Compound	Symmetry	Case	Method	Remark	Result	expt.
AgBSn	#194	-	DFT (LDA)	-	minimum optical phonon frequency ω$_{min}$ at the Γ point (imaginary modes negative) -177.7 1/cm	-
LuSc2N3	Immm	+2.4% uniaxial strain along [001]	DFT (PBE)	-	V/N 12.4 Å³/atom	-
InGaAs2	P3m1	-	DFT (PBEsol)	-	E$_f$ -0.22 eV per atom	-
KInOSe	#25	-1.2% uniaxial strain along [100]	DFT (LDA)	-	near-Fermi-level density of states (DOS, window half-width ≈ 0.2 eV) 0.189 states/eV per atom; average Fermi velocity 3.504 10⁵ m/s; energy relative to the unstrained structure 0.866 meV per atom; uniaxial stress σ (positive in tension) -0.975 GPa	-
Pb2HfTiO6	Pmm2	-1% biaxial strain in the (001) plane	DFT (PBEsol)	without LO-TO splitting	highest phonon wavenumber at q = 0 (without LO–TO splitting) 737 1/cm	-
Mg4CdO5	Immm	-	DFT (PBE)	doubtful: the cell isn't fully relaxed	V/N 10.7 Å³/atom	-
Li$_2$AgBi	#225	-	DFT (PBEsol)	-	V/N 18.1 Å³/atom	Li2AgBi (F-43m): volume 19.10 Å³/atom (diffraction)
Ru$_2$CoNi	#156	on the lattice of Ru2IrNi	DFT (PBE)	-	average nearest-neighbor distance ⟨d$_{NN}$⟩ 2.596 Å; ⟨d$_{NN}$⟩ (Co site, 12-fold coordination) 2.649 Å	-